Calculated properties

With r2SCAN+rVV10, we obtain for AuF$_3$ (space group P6$_1$22) a crystallographic density D$_x$ of 7.11 g/cm³, a decomposition energy ΔE$_d$ (compound minus competing phases) of -52 meV/atom and a cohesive energy of 2.77 eV/atom. In experiments on it, the density is 6.75 g/cm³ (hexagonal, 298 K).
Calculations on Li$_3$B$_{13}$N$_{14}$ (space group P2$_1$) with r2SCANh yield a volume of 9.8 Å3/atom.
With r2SCAN+rVV10, we obtain for Ba3ZnN (space group C2/m) a crystallographic density D$_x$ of 4.75 g/cm³, a decomposition energy ΔE$_d$ (compound minus competing phases) of 34 meV/atom, a cohesive energy of 3.05 eV/atom and a DOS(E$_F$) of 0.34 per eV per atom.
Calculations on Tl2MgCl4 (space group Pbam) with r2SCAN yield a volume of 27.5 Å3/atom.
With r2SCAN, we obtain for Na$_5$Sn$_6$ (space group P1) a volume of 31.0 Å3/atom.
With r2SCAN+rVV10, we obtain for CsI$_4$ (space group I4/mmm) a net magnetization of 0.00 μ_B/atom.
Calculations on TiO$_2$ (space group Pmmn) with PBE yield a volume of 12.9 Å3/atom. Experimentally, TiO2 (P42/mnm) has a volume of 10.38 Å³/atom (diffraction).
Calculations on CaMgZn4N4 (space group P-3m1) with HSE06 yield a calculated bandgap energy of 1.64 eV.
Calculations on CaAlN (space group P4/nmm) with r2SCAN yield a shear modulus of 61 GPa and a modulus of elasticity of 148 GPa.
With r2SCAN+U, we obtain for CaMnTeO6 (space group P6322) a calculated E$_g$ (direct) of 3.07 eV.
Calculations on monoclinic Ac₂AlTiO₆ (space group C2/m) with r2SCAN+U yield a largest local moment of 0.68 μ_B, a magnetization of 0.09 T and a FM stabilisation energy against the most favourable competing order of 1 meV per magnetic atom.
With HSE06, we obtain for PbSb2O6-type CaSb$_2$O$_6$ (space group P$\bar{3}$1m) a calculated bandgap energy of 4.82 eV. In experiments on CaSb2O6 (P-31m), the band gap is 5.0 eV (powder, optical).
Calculations on CaPt(CN)$_2$ (space group R$\bar{3}$m) with r2SCAN yield a volume of 16.6 Å3/atom.
Calculations on NiBeSi (space group Pnma) with a learned potential, on a structure that the potential relaxed and DFT didn't yield an equilibrium volume V$_0$ from ML force field relaxation only (no DFT relaxation) of 10.17 Å3/atom, a MLIP formation energy (MLIP-relaxed structure, no DFT relaxation) of -0.280 eV/atom and a ML-potential decomposition energy (negative if stable, structure relaxed by the potential and not by DFT) of 101 meV/atom.
Calculations on Na$_5$Sm$_2$NbO$_8$ (space group C2/m) with HSE06 yield a crystallographic density D$_x$ of 4.83 g/cm³.
Calculations on half-Heusler MgAuSn with derived from the RPA on formation and cohesion (on PBEsol's orbitals) yield a ΔE$_f$ per Mg atom (RPA) of -1.37 eV.
With HSE06, we obtain for Se$_2$Br (space group Cm) a calculated bandgap energy of 1.83 eV.
With a learned potential, on a structure that the potential relaxed and DFT didn't, we obtain for KFeI$_4$ (space group P4/nbm) an equilibrium volume V$_0$ from ML force field relaxation only (no DFT relaxation) of 40.82 Å3/atom, a MLIP formation energy (MLIP-relaxed structure, no DFT relaxation) of -0.757 eV/atom and a ML-potential decomposition energy (negative if stable, structure relaxed by the potential and not by DFT) of 33 meV/atom.
With r2SCAN, we obtain for SrY$_2$BeO$_5$ (space group I4/mcm) a net magnetization of 0.00 μ_B/atom.
Calculations on NbMoC$_2$ (space group R$\bar{3}$m) with PBE yield a heat of formation of -0.19 eV/atom.
With r2SCAN, we obtain for NiFe$_2$TiO$_6$ (space group R3) a volume of 10.0 Å3/atom.
With PBE, we obtain for LiMnO2 (space group Pmmn) a volume of 9.4 Å3/atom. In experiments on it, the volume is 9.23 Å³/atom (diffraction).
Calculations on BaGe$_6$ (space group R$\bar{3}$c) (compare: mixture) with PBEsol yield a V$_{PBEsol}$ of 24.64 Å3/atom and an E$_f$ (PBEsol) of -0.148 eV/atom. In the lab, BaGe6 (Cmcm) shows a volume of 22.73 Å³/atom (293 K, diffraction).
Calculations on beta-HgB$_4$O$_7$ with HSE06 yield a volume of 8.2 Å3/atom.
With HSE06, we obtain for SnH$_4$ (space group Fd$\bar{3}$m) a calculated bandgap energy of 0.00 eV.
Calculations on K$_2$MgPdF$_6$ (space group Pmma) with r2SCAN yield a net magnetization of 0.20 μ_B/atom.
With r2SCAN+U, we obtain for LiFeO$_2$ (space group C2/m) a largest local moment of 3.98 μ_B, a magnetization of 0.00 T and a FM stabilisation energy against the most favourable competing order of -60 meV per magnetic atom. In experiments on LiFeO2 (tetragonal, I41/amd), the ordered moment is 4.5 μB (for Fe, 77 K).
Calculations on CsSO$_3$ (space group P6$_3$mc) with PBE yield a volume of 22.6 Å3/atom. In the lab, it shows a volume of 20.19 Å³/atom (diffraction).
Calculations on Mn5Ti7O16 (space group P-1) with r2SCAN+U yield a net magnetization of 0.32 μ_B/atom.
With r2SCAN, we obtain for LaIr$_2$B$_2$ (space group I4/mmm) an incompressibility of 147 GPa.
Calculations on CuZn3 (space group R-3m) with r2SCAN yield a net magnetization of 0.00 μ_B/atom.
With r2SCAN, we obtain for Li$_3$PdH$_7$ (space group Cm) a calculated E$_g$ (direct) of 3.39 eV.